vdW-DF3-opt2 predicts that α-AlBO4Pb has a heat of formation of -2.50 eV atom⁻¹. optB88-vdW gives AuNb3 [Pm-3n, cubic] an atomic volume of 17.9 A^3/atom. As measured, AuNb3 (Pm-3n) has a volume of 17.56 Å³/atom (diffraction). r²SCAN+rVV10 gives filled skutterudite CeFe4P12 a shear modulus of a randomly oriented polycrystal of 148 GPa, an E (polycrystalline average) of 344 GPa, a Poisson's ratio of a randomly oriented polycrystal of 0.167, a second-order elastic constant C11 of 383 GPa, a second-order elastic constant C12 of 67.6 GPa and a second-order elastic constant C13 of 67.6 GPa. r²SCAN predicts that chromite (Cr2FeO4) has a heat of formation of -2.16 eV atom⁻¹. Experimentally, Cr2FeO4 (Fd-3m) has a formation enthalpy of -1444.7 kJ/mol (chromite, 298 K).